Computed values

La₃As₂Se [Immm, orthorhombic] by SevenNet-0 (machine-learned potential) → Voigt–Reuss–Hill shear modulus 25.52 GPa, Young's modulus (Voigt–Reuss–Hill average) 67.80 GPa, Poisson's ratio (Hill) 0.328, longitudinal wave speed cL in a polycrystal 4.034 km/s, transverse wave speed cT in a polycrystalline solid 2.040 km/s, elastic Debye temperature θD 221.3 K
ZrVSi [P4/nmm, tetragonal] by DFT (LDA) → volume 16 A^3/atom [lab value: volume 16.41 Å³/atom (diffraction)]
Ba3GaN3 [P63/m] by DFT (r2SCAN) (remark: without LO-TO splitting) → highest Γ-point phonon frequency 576 1/cm
ordered In₀.₇₅Ga₀.₂₅N [P-43m, cubic] by MACE-MPA-0 (machine-learned potential) (remark: without LO-TO splitting) → highest Γ-point phonon frequency 585 1/cm
MgAg₂SiSe₄ [I-4, tetragonal] by DFT (r2SCAN) → E_f -0.6 eV/atom
ordered TaAs₁.₂₅P₀.₇₅ [P1, triclinic] by HISS → mixing energy relative to TaP₂ and TaAs₂ in the C2/m structure 14.18 meV per atom
TlNO₃ [R3m, rhombohedral] by SevenNet-0 (machine-learned potential) → E_f -0.6 eV/atom [lab value: TlNO3 (Pnma): formation enthalpy -242.6 kJ/mol (298.15 K)]
Zr₃IrZnNiAl₃ [P-6, hexagonal] by hybrid DFT (HSE06) → electronic DOS in a window of about ±0.2 eV centered on the Fermi energy 0.305 states/eV per atom
Ca₂PtAuP₂ [P-6m2, hexagonal], (001) biaxial strain, ε = +4.5% by DFT (r2SCAN) → strain perpendicular to the (001) plane -3.104 %
marcasite-type NiAs₂ by DFT (r2SCAN) → elastic Debye temperature θD 397.7 K
Sr₂Ag₃ [Immm, orthorhombic], at the lattice parameters of Sr₂Pd₃ by optB86b-vdW → electronic DOS in a window of about ±0.2 eV centered on the Fermi energy 0.531 states/eV per atom
Hg₂Zn₃S₄Se [R3m, rhombohedral] by mBEEF (remark: doubtful: the gap is so narrow that the bands may be inverted) → harmonic average of the effective mass of holes over crystal directions 0.259 m0